[HISS] Ag2In2GeSe6 in Cc, V substituting for Ge, 1 in 4: calculated largest gap near EF = 1.917 eV, calculated energy separation between the highest filled and lowest empty states = 1.917 eV, total spin moment per cell = 1 μB, largest on-site spin moment = 1.141 μB; vs experiment: undoped Ag2In2GeSe6 (Cc): optical gap 1.59 eV (single crystal, 200 K)
[HSE06] monazite-type VLaO4, Rh incorporated on the vanadium sublattice (Rh(V)), sublattice concentration 1/4: calculated largest gap near EF = 2.720 eV, calculated energy separation between the highest filled and lowest empty states = 2.720 eV; vs experiment: undoped VLaO4 (monoclinic monazite, P21/c): band gap 3.4 eV (powder, 300 K, diffuse reflectance)
[r2SCAN] Mo5Nb6Ge in C2/m, no. 12, Ta incorporated on the Mo sublattice (Ta(Mo)) (site 3 of 3), sublattice concentration 1/10: substitution energy = 0.3 eV
[HSE06] (110) ordered PbSe0.75Te0.25 surface in P4/mmm, no. 123, 15.5-Å-thick slab: E_vac − E_VBM = 4.7 eV
[HSE06] AlWO4 in C2/m, no. 12, P incorporated on the O sublattice (P(O)) (site 1 of 3), with 12.5% phosphorus (remark: doubtful): calculated largest gap near EF = 0.862 eV
[r2SCAN+D3(BJ)] VHf4S8Se2 in Cm, no. 8: magnetic moment = 0.1 μ_B/atom
[PET-MAD-S 1.6 (machine-learned potential)] NaCl-type InAs, neutral In monovacancy (V(In)), 32-site supercell, μ_As at the As-rich limit: E_f = 1.5 eV
[rMS-RPBEl] (100) NiRuMo2 surface in I4/mmm, no. 139, 5.7-Å-thick slab: E_vac − EF = 4.2 eV
[SevenNet-0+D3(BJ) (machine-learned potential)] Sc3YC2S2 in P3m1, no. 156, neutral S monovacancy (V(S)) (next to 6 Sc), 32 atoms per supercell, pure elements as reference: E_f = 4.3 eV
[LDA] Hf2PbBaO6 in Imm2, no. 44: ΔEf = -3.4 eV/atom
[PBEsol] HgSnCs2Br6 in Fm-3m, no. 225, neutral Sn monovacancy (V(Sn)), 40 atoms per supercell, pure elements as reference (remark: doubtful): E_f = 1.3 eV
[HISS] (001) GeTe surface in P4/m, no. 83, 9.9-Å-thick slab: calculated Eg = 1.4 eV; vs experiment: bulk GeTe (R3m): optical gap 0.8 eV (crystalline, approximate absorption edge, probably Burstein-shifted above the true gap)
[HSE06] In4GaAs4Sb in Imm2, (100) surface, 8.6 Å film (remark: doubtful: it includes the strain energy of another functional's geometry): γ_surf = 0.5 J/m2
[r2SCAN] Ga2Pt3Mg2 in R-3m, no. 166, In incorporated on the Ga sublattice (In(Ga)), sublattice concentration 1/14: a = 4.344 Å, unit cell dimension c = 21.26 Å, doped-site bond distance d_avg, averaged over the 10 nearest neighbours = 2.823 Å, ΔV/V (per-atom volumes) = 0.903 %
[WC] Ag4Au, (10-11) surface slab, t_film ≈ 10 Å, surface ∥ parent {733}_cubic, outermost Ag → In: E_vac − EF = 4.3 eV
[PBEsol+DMFT] Co2CuGe2 in P2/c, no. 13, Si incorporated on the Ge sublattice (Si(Ge)) (9-fold site), sublattice concentration 1/12: long-time d-shell moment in the paramagnet (maximum over sites) = 0.232 μB, maximum equal-time d-shell moment = 1.379 μB
[PET-MAD-S 1.6 (machine-learned potential)] (0001) Al4Ir3 surface in R-3m, no. 166, 6.7-Å-thick slab: γ_surf = 1.7 J/m2
[LDA] Cu2Pt7 in P-31m, no. 162, Au incorporated on the Cu sublattice (Au(Cu)), sublattice concentration 1/6 (remark: doubtful: it includes the strain energy of another functional's geometry): substitution energy = 0.6 eV
[PBEsol] (010) Co5Fe surface in Cmmm, no. 65, 15.8-Å-thick slab: density of states within about 0.2 eV of the Fermi energy = 1.137 states/eV per atom, largest on-site spin moment = 2.581 μB
[MACE-MPA-0 (machine-learned potential)] InAlZn2N2O2 in Pc, no. 7: polycrystalline shear modulus in the Voigt-Reuss-Hill approximation = 55.36 GPa, Hill-averaged Young's modulus = 145.0 GPa, frequency of the highest optical mode at Γ in the computed cell = 690.9 cm⁻¹, ΔE_mix vs. Pca21 ZnAlNO and Pca21 ZnInNO = 28.68 meV atom⁻¹, ν_VRH = 0.309, polycrystalline longitudinal elastic wave velocity vl = 6.086 km/s
[optB88-vdW] (100) PtMg2SrGe surface in I4mm, no. 107, 8.8-Å-thick slab: density of states within about 0.2 eV of the Fermi energy = 0.548 states/eV per atom
[rVV10] orange HgI2 in I4_1/amd, no. 141, nanosheet, 2-layer-thick film: effective mass of electrons = 0.30 m_0
[LDA] orthorhombic BaSi2 in Pnma, F substituting for Si (site 2 of 3), 1 in 16: total spin moment per cell = 0.959 μB, largest on-site spin moment = 0.098 μB
[PET-OMAD-S (machine-learned potential)] IrSr6Ba8 in R-3, no. 148: ΔEf = 0.0 eV/atom
[r2SCAN] (010) Au3Pd2La3 surface in Cmcm, no. 63, 10.5-Å-thick slab: average nearest-neighbour interatomic distance = 2.849 Å, extent of the slab's atomic coordinates along the surface normal = 8.483 Å, shortest nearest-neighbor distance = 2.720 Å
[PET-OMat-S (machine-learned potential)] (100) ordered Cd0.6Hg0.4Te surface in Imm2, no. 44, 4.6-Å-thick slab: γ_surf = 0.1 J/m2
[PBEsol] (110) Ni2PdPtFe6 surface in P4mm, no. 99, 7.5-Å-thick slab: E_vac − EF = 4.8 eV
[PBEsol] PdSbF6 in Fm-3m, (001) surface, 8.3 Å film: density of states within about 0.2 eV of the Fermi energy = 0.622 states/eV per atom
[HSE06] CrAlCa2F10 in P-1, no. 2: Al–neighbour distance averaged over the 6 closest atoms = 1.817 Å
[PBEsol] CrV2Ti in P4/mmm, no. 123: lowest ω_opt(Γ) (< 0 if imaginary) = 102.4 cm⁻¹
[PBEsol] (0001) Co surface in P6/mmm, no. 191, 11.2-Å-thick slab: magnetic moment = 1.7 μ_B/atom
[LDA] CuRu2Sc3 in P4/mmm, no. 123 (remark: doubtful: it includes the strain energy of another functional's geometry): ΔEf = -0.5 eV/atom